DFT (r2SCAN) predicts that GdPS (space group Pnma) has a ΔHf of -1.76 eV per atom.
DFT (PBE) predicts that ZrVW (space group Cmcm) has a modulus of rigidity (G) of 41 GPa and a Young modulus of 115 GPa.
In the lab, Ca3SiO (Pnma) shows a band gap of 0.87 eV (powder, diffuse reflectance). hybrid DFT (HSE06) gives Ca3SiO (space group Pm-3m) a calculated bandgap of 0.46 eV.
r2SCAN+rVV10 gives cubic perovskite thallium cadmium chloride a magnetization M of 0.00 μ_B/atom.
hybrid DFT (HSE06) predicts that Tl2HfCl2F4 (space group I4/mmm) has a calculated minimum vertical gap between the valence and conduction bands of 5.09 eV.
DFT (r2SCAN) gives MnVF5 (space group C2/c) a ΔHf of -3.11 eV per atom.
HSEsol gives Li4PbSnS4 (space group P3m1) a magnetization M of 0.00 μ_B/atom.
DFT (PBE) gives RbLiCrO4 (space group P31c) a mass density of 2.86 g/cc, a ΔE vs. competing phases of -17 meV/atom and an E_coh per atom of 4.79 eV per atom.
DFT (r2SCAN) gives RbAuSe (space group Cmcm) a mass density of 6.07 g/cc, a ΔE vs. competing phases of -53 meV/atom and an E_coh per atom of 3.09 eV per atom.
DFT (r2SCAN) predicts that TaMnCo2B6 (space group Amm2) (no spin) has an incompressibility of 307 GPa.
DFT (r2SCAN) predicts that Sr2CoGa2O7 (space group P-42_1m) has a mass density of 4.59 g/cc, a ΔE vs. competing phases of 71 meV/atom and an E_coh per atom of 5.04 eV per atom.
DD-RSH-CAM with spin-orbit coupling gives Fr3AlCl6 (space group R-3c) a calculated bandgap of 7.89 eV.